formula, symmetry, system, theory, remark, result, observed
Mn24Ni5, C2, (001) slab, RPBE, "on (001), next to Mn", "RPBE activation energy for N2 dissociation from the gas phase 0.31 eV; final-state energy EFS for N2 dissociation (adjacent fragments, RPBE) -2.15 eV", -
Sb2Se2S, Pnma, -, hybrid DFT (HSE06), -, calculated lowest direct bandgap 1.49 eV, "Sb2Se2S (alloy, Pnma): band gap = 1.25 eV (nanostructure, optical absorption)"
BaZn2Si2O7, Cmcm, "(110) surface, atoms: as cut", r2SCAN+rVV10, -, semilocal ionisation potential IP = E_vac − EV 7.88 eV; electron affinity at the semilocal level 3.93 eV, -
ScRuAl, P4/nmm, -, DFT (r2SCAN), -, magnetization M 0.0 μB/atom, -